Formula	Symmetry	System	Method	Calculated energy gap [eV]	experiment
orthorhombic Na2SeO4	Fddd	-	HSE06	5.7	-
monoclinic LiSbP2Se6	P21	-	G0W0 with spin-orbit coupling	2.4	-
monoclinic NiRhP3S	Pc	-	HSE06	0.3	-
K5H(CN2)2	P4/ncc	-	HSE06	5.2	-
hexagonal InTe	P63/mmc	-	HSE06	0.9	InTe (P63/mmc): band gap = 2.1 eV (film, 1 layer, scanning tunnelling spectroscopy)
orthorhombic Na2SiS3	Cmc21	-	DD-r2SCANH	5.3	-
triclinic ordered Ba0.5Sr0.5TeO3	P1	spin-paired calculation	r2SCAN	4.0	-
monoclinic CaV2O6	C2/m	-	DD-r2SCANH	5.5	-
monoclinic Hg2Te3O8	C2/c	-	HSE06	4.0	-
rock-salt BaO	-	-	HSE06	3.3	band gap = 4.2 eV (single crystal)
RbInSiS4	I222	-	r2SCAN+rVV10	3.3	-
orthorhombic ordered PbBr0.5Cl1.5	Pmn21	-	DD-r2SCANH with spin-orbit coupling	4.5	-
LaCuSiH	P3m1	-	r2SCAN+rVV10	0.0	-
tetragonal RbCu4Se3	P4/mmm	-	r2SCAN+rVV10	0.0	-
Li2Si3B2O10	P3121	-	HSE06	7.7	-
hexagonal SrPd9Sb2P3	P63/mmc	-	r2SCAN	0.0	-
In3ICl2	Cmcm	-	HSE06	1.7	-
B3AsSe6	R-3	-	r2SCAN	2.7	-
orthorhombic AgHg2Te2I	Imm2	-	HSE06+D3	0.7	-
orthorhombic Rb2O2	Immm	-	HSE06	3.4	-
GeTaN3	C2/m	-	HSE06	1.7	-
TlInCl2	Pmmn	-	HSE06	2.3	-
tetragonal PdGa5	I4/mcm	-	r2SCAN+rVV10	0.0	band gap = 0 eV (a metal, no gap)
orthorhombic PtCdSn	Pnma	-	r2SCAN	0.0	-